Crystal  Symmetry  Case  Theory  Remark  Result  experimental value
TiMnRhSn  F-43m  -  PBEsol  -  shear modulus (Hill average) 96.67 GPa; Young's modulus (Hill average) 250.5 GPa; elastic constant C11 324.0 GPa; elastic constant C12 144.3 GPa; elastic constant C44 101.5 GPa; Poisson's ratio (Hill average) 0.296  -
Li2S  Pnma  -1% biaxial strain in the (100) plane  PBEsol  without LO-TO splitting  top optical phonon 484 cm⁻¹  unstrained Li2S (Fm-3m): highest zone-centre phonon 373 cm⁻¹ (powder, Raman spectroscopy)
LiCuGa$_2$Se$_4$  I$\bar{4}$  -  r2SCAN  -  calculated band gap 1.36 eV  -
RbCdInBr$_6$  P312  in the RbCdInCl$_6$ lattice  r2SCAN  -  mean distance to the nearest neighbour 2.717 Å; mean distance from the Br site to its 2 nearest neighbours 2.682 Å  -
Mg$_2$Rh$_3$In  Cmmm  uniaxial [100] strain of -0.75%  PET-OMat-S (machine-learned potential)  -  lowest optical phonon at the zone centre (negative if imaginary) 76.49 cm⁻¹  -
ZnHgSeTe  P3m1  +3% (001) biaxial strain  r2SCAN  without LO-TO splitting  top optical phonon 212 cm⁻¹  -
ZnAl$_2$SnO$_6$  P$\bar{3}$m1  biaxially strained by +2.4% in the (0001) plane, cell otherwise fixed  HSE06+D3(BJ)  -  calculated band gap 0.40 eV  -
InGa2Al3As6  P3m1  +4.5% biaxial strain in the (0001) plane, other dimensions held  r2SCAN  -  lowest optical phonon at the zone centre (negative if imaginary) 36.98 cm⁻¹  -
MoRu$_3$Si$_2$  P4/mmm  -  PBEsol  without LO-TO splitting  top optical phonon 430 cm⁻¹  -
CrPt2Pd  P4/mmm  -  HSE12  -  calculated band gap 0.00 eV  -
B$_2$CTe  I$\bar{4}$2d  -  PET-OMat-S (machine-learned potential)  -  bulk modulus 163 GPa  -
InGa$_3$As$_2$Sb$_2$  Amm2  -  AM05  -  volume 27.7 Å³ per atom  -